NaGeSb (P3m1, trigonal) / HSE / calculated bandgap energy 0.33 eV
ScZrBi (I4/mmm, tetragonal) / r²SCAN / mean atomic volume 24.2 Å^3/atom
Zr3AgZn2 (P4/mmm, tetragonal) / r²SCAN (remark: doubtful: it relaxed to a cell whose proportions differ from the given one's by over 8%; without LO-TO splitting) / highest-frequency Γ mode without LO–TO splitting 186 1/cm
TaSe2 (R-3m) / rSCAN / electronic density of states near the Fermi level (within about 0.2 eV) 0.529 states/eV per atom / mean Fermi velocity ⟨v_F⟩ 5.070 10⁵ m/s
Ti2TaWN2 (P4mm, tetragonal) / r2SCAN+SOC / mean atomic volume 12.3 Å^3/atom
ordered Cd0.25Zn0.75S0.25Se0.75 (P3m1, trigonal), at the lattice parameters of MgZn3SSe3 / DD-RSH-CAM / calculated direct band gap 2.479 eV
Mo2RuNi (I4/mmm, tetragonal) / BLYP / formation energy -0.02 eV/atom
Ni3PdO4 (Fmmm, orthorhombic) / GGA-PBEsol / compression modulus 203 GPa
TiCuZnIn (F-43m, cubic) / r²SCAN / mean atomic volume 15.7 Å^3/atom
ordered In0.5Ga0.5Sb (I-42d, tetragonal) / r²SCAN / formation energy -0.23 eV/atom
marcasite FeS2 (Pnnm, orthorhombic) / GGA-PBEsol (remark: without LO-TO splitting) / highest-frequency Γ mode without LO–TO splitting 482 1/cm [observed: highest zone-centre phonon 455 cm⁻¹ (Raman scattering)]
WZrO4 (Imm2, orthorhombic), at the lattice parameters of WMoO4 / GGA-PBEsol / mean NN distance 1.885 Å / Zr-site bond length averaged over the 5 nearest neighbours 2.000 Å
Sr2HfSe4 (Pbam, orthorhombic) / PET-OMat-S (machine-learned potential) / G_Hill 22.14 GPa / Hill Young's modulus E_H 56.70 GPa / ν_VRH 0.280 / isotropic aggregate V_P 3.626 km s⁻¹ / transverse acoustic velocity v_T in polycrystalline form 2.003 km s⁻¹ / Debye temperature (elastic) 216.8 K
ordered SrGe0.5Si0.5N2 (I-4, tetragonal) / GGA-PBEsol (remark: without LO-TO splitting) / highest-frequency Γ mode without LO–TO splitting 833 1/cm
AlB2-type ZrB2 / DFT-LDA / electronic density of states near the Fermi level (within about 0.4 eV) 0.101 states/eV per atom
HfZr2SiO8 (P-42m, tetragonal) / r²SCAN / mean atomic volume 10.5 Å^3/atom
CuMoF6 (R-3, rhombohedral) / r²SCAN (remark: doubtful: two programs disagree under PBEsol) / a-axis length 4.999 Å
BeZn3Te4 (P-43m, cubic), -1.5% equibiaxial strain in (001) / MACE-MPA-0 (machine-learned potential) / mean atomic volume 27.6 Å^3/atom
wurtzite InN (P6_3mc, hexagonal), -1.5% strain applied along the [1-100] axis / PET-OMat-S (machine-learned potential) / ΔE vs. the undeformed cell 1.744 meV/atom / uniaxial stress (+ tensile, − compressive) -2.298 GPa
HI (Cmc21), at 1 GPa / HSE06+D3 / calculated bandgap energy 4.03 eV
SnPbSi (Imm2, orthorhombic) / DFT-LDA / formation energy 0.24 eV/atom
ScHf2N3 (P-3m1) / r2SCAN+SOC / mean atomic volume 11.5 Å^3/atom
Ca2Ag3Au (R-3m, rhombohedral), at the lattice parameters of Ca2Pd3Au / GGA-PBEsol / lowest ω_opt(Γ) (< 0 if imaginary) 67.06 1/cm
BeZnTe2 (R3m), -1.2% biaxial strain in the (0001) plane / MACE-MPA-0 (machine-learned potential) / mean atomic volume 25.8 Å^3/atom
RhAsSe (P2_13, cubic) / PET-OMAD-S (machine-learned potential) / mean atomic volume 17.3 Å^3/atom
BeCd3S2Se2 (R3m, rhombohedral), +0.5% equibiaxial strain in (10-10) / GW (G0W0 from r2SCAN) / calculated bandgap energy 1.88 eV
alpha-PbO (P4/nmm, tetragonal), +3% strain applied along the [001] axis / r2SCAN+rVV10 (remark: without LO-TO splitting) / highest-frequency Γ mode without LO–TO splitting 422 1/cm
rock-salt SrO (Fm-3m), +0.8% biaxial strain in the (001) plane / r2SCAN+D3(BJ)-ATM / mean atomic volume 17.2 Å^3/atom [observed: unstrained SrO (Fm-3m): volume 17.01 Å³/atom (diffraction)]
Zr4InO2S (P-6m2, hexagonal) / GGA-PBEsol / mean atomic volume 15.5 Å^3/atom
In2O3 (P6_3/mmc, hexagonal), pressurized to 4 GPa / SevenNet-l3i5 (machine-learned potential) (remark: without LO-TO splitting) / highest-frequency Γ mode without LO–TO splitting 590 1/cm [observed: In2O3 (Ia-3): highest zone-centre phonon 636 cm⁻¹ (at 10 K, by Raman spectroscopy, on a single crystal)]
2H-SiC, +3% shear, axes [1-100] and [11-20] / GGA-PBEsol (remark: without LO-TO splitting) / highest-frequency Γ mode without LO–TO splitting 826 1/cm [observed: unstrained SiC (3C (zinc blende), F-43m): highest zone-centre phonon 797.5 cm⁻¹ (292 K, FTIR reflectance)]
C6Br4O6Ru2 (C2/m, monoclinic), pressurized to 1 GPa / r2SCAN+D3(BJ) / mean atomic volume 18.1 Å^3/atom